PBE+D3(BJ) predicts that W2V2S3Se5 (space group Pm) has a formation energy of -0.7 eV atom⁻¹.

PBEsol predicts that cubic Ca1 Ge1 Mg1 (space group F-43m) (-1% biaxial strain in the (111) plane) has a strain energy of 1.503 meV atom⁻¹ and an average in-plane stress (σ_xx + σ_yy)/2 (tensile > 0) of -0.894 GPa.

LDA gives Ti3Ta2 (space group P3m1) an electronic density of states near the Fermi level (within about 0.2 eV) of 1.429 states/eV per atom.

LDA predicts that A15 V3Pd (space group Pm-3n) has a formation energy of -0.2 eV atom⁻¹.

rev-vdW-DF2 predicts that cubic SnI4 (tin tetraiodide) (space group P-43m) has a mean atomic volume of 46 Å^3/atom. In the lab, SnI4 (Pa-3) shows a volume of 46.07 Å³/atom (diffraction).

PBE+D3 gives trigonal Cu1 Ga1 S1 Se1 (space group P3m1) an electronic density of states near the Fermi level (within about 0.2 eV) of 0.261 states/eV per atom and a mean carrier speed at the Fermi energy of 2.400 10⁵ m/s.

PBE gives a 2D form of ordered NbS1.5Se0.5 an electronic density of states near the Fermi level (within about 0.2 eV) of 0.844 states/eV per atom.

GFN1-xTB (tight binding) predicts that orthorhombic As1 In6 P5 (space group C222) (-1.2% biaxial strain in the (001) plane) has a strain energy of 1.735 meV atom⁻¹ and an average in-plane stress (σ_xx + σ_yy)/2 (tensile > 0) of -0.882 GPa.

GFN1-xTB (tight binding) gives rhombohedral GaP (gallium(III) phosphide) (space group R-3m) (+1% biaxial strain in the (11-20) plane) a strain energy of 1.959 meV atom⁻¹ and an average in-plane stress (σ_xx + σ_yy)/2 (tensile > 0) of 1.315 GPa.

PBE gives Ge2STe (space group Cm) (-2% biaxial strain in the (001) plane) a calculated E_gap of 0.5 eV.

PBEsol predicts that hexagonal Ga2 Mg4 O7 (space group P63/mmc) has a conduction-band effective mass of 0.29 m0.

GFN1-xTB (tight binding) predicts that W4Se7Te (space group P3m1) (-1.5% biaxial strain in the (0001) plane) has a directional harmonic mean hole mass ⟨1/m_h*⟩⁻¹ of 0.695 m0, a strain energy of 5.468 meV atom⁻¹ and an average in-plane stress (σ_xx + σ_yy)/2 (tensile > 0) of -3.208 GPa.

PBEsol predicts that Ru (space group Fm-3m) has a c44 of 273.4 GPa, a Poisson's ratio (Hill) of 0.245, a longitudinal acoustic velocity (polycrystalline average) of 7.007 km s⁻¹, an isotropic aggregate V_S of 4.071 km s⁻¹ and a Debye temperature from elastic wave velocities of 566.6 K. As measured, Ru (A3, P63/mmc) has a Debye temperature of 580 K. As measured, Ru (hcp, P63/mmc) has a Poisson's ratio of 0.25, a longitudinal speed of sound of 6530 m/s (293 K) and a transverse speed of sound of 3740 m/s.

PBEsol predicts that tetragonal Co1 Fe1 Mn1 Pt1 (space group P4mm) (+2.4% biaxial strain in the (100) plane) (remark: doubtful) has a c-axis lattice parameter of 6.727 Å, a mass per unit volume of 11.86 g/cc, an average nearest-neighbor distance ⟨d_NN⟩ of 2.506 Å, a shortest Co–neighbor distance in the first coordination shell of 2.421 Å, a maximum first-shell Co–neighbour separation r_max of 2.815 Å and a (100) out-of-plane strain of -1.928 %.

optB88-vdW gives monoclinic Al4 N3 Sb1 (space group Cm) a formation energy of -0.9 eV atom⁻¹.

PBE predicts that tetragonal Co3 Mn2 Pt3 (space group P-4m2) has a mass per unit volume of 13.62 g/cc, an average nearest-neighbor distance ⟨d_NN⟩ of 2.602 Å, a length of lattice vector a of 3.768 Å, a c-axis lattice parameter of 7.486 Å and an average distance from the Pt site to its 12 nearest neighbors of 2.675 Å.

r2SCAN predicts that triclinic Hf2 O8 Sn1 Zr1 (space group P1) (+1.6% uniaxial strain along [001]) has a conduction-band effective mass of 1.36 m0.

r2SCAN predicts that orthorhombic Al4 Hf1 O10 Ti1 (space group Amm2) has a maximum first-shell O–neighbour separation r_max of 2.229 Å.

vdW-DF predicts that rhombohedral C2 Si1 Ta1 (space group R3m) has an electronic density of states near the Fermi level (within about 0.2 eV) of 0.389 states/eV per atom and a mean carrier speed at the Fermi energy of 3.662 10⁵ m/s.

PBE gives trigonal N2 W1 Zr1 (space group P-3m1) an electronic density of states near the Fermi level (within about 0.2 eV) of 0.298 states/eV per atom and a mean carrier speed at the Fermi energy of 3.560 10⁵ m/s.

PBEsol gives CoNi2Pd (space group I-4m2) (on the lattice of CoNi2Cu) a c-axis Drude plasma frequency of 5.927 eV, a ρ_0λ averaged over transport directions of 5.871 10⁻¹⁶ Ω m², a ρλ figure of merit for basal-plane transport of 5.433 10⁻¹⁶ Ω m² and a product of resistivity and electron mean free path along the c direction of 7.002 10⁻¹⁶ Ω m².

PBEsol gives orthorhombic B1 C2 N1 (space group P2221) (+1% uniaxial strain along [001]) a strain energy of 1.435 meV atom⁻¹ and a longitudinal stress in uniaxial tension (+) or compression (−) of 8.316 GPa.

PBE predicts that cubic Sn3 Sr1 (space group Pm-3m) has a formation energy of -0.4 eV atom⁻¹.

SCAN predicts that orthorhombic Bi1 In2 Ni6 Sb1 (space group Pmm2) has a calculated E_gap of 0.0 eV.

PBE+U predicts that Mn2Co2V2O9 (space group P-3c1) has a calculated E_g sampled on the k-grid (possibly larger than the full-zone gap, set to 0 when less than 0.1 eV) of 0.79 eV.

PET-OMAD-S (machine-learned potential) gives trigonal Al2 B1 P3 (space group P3m1) a mean atomic volume of 17 Å^3/atom.

WC gives orthorhombic Cd2 Hg1 Se3 (space group Imm2) a mean atomic volume of 28 Å^3/atom.

LDA predicts that CdI2-type hafnium diselenide (+3% biaxial strain in the (0001) plane) (remark: without LO-TO splitting) has a highest phonon wavenumber at q = 0 (without LO–TO splitting) of 205 1/cm.

HSE06@PBE gives SnGe3C4 (space group P3m1) a calculated direct band gap of 3.158 eV.

PBE predicts that tetragonal O6 Pb1 Sn1 Ti2 (space group P4/mmm) (at 1.5 GPa) has a calculated direct band gap of 1.284 eV.

PBEsol predicts that InSb (space group Immm) has a formation energy of 0.0 eV atom⁻¹. Measurements on InSb (F-43m) find a formation enthalpy of -30.5 kJ/mol, or -0.158 eV/atom (298.15 K).

PBE gives perovskite-type GdRh3B an electronic density of states near the Fermi level (within about 0.2 eV) of 0.684 states/eV per atom, a spin polarization near E_F of 0.91 % and a largest local spin magnetic moment μ_spin of 7.043 μB.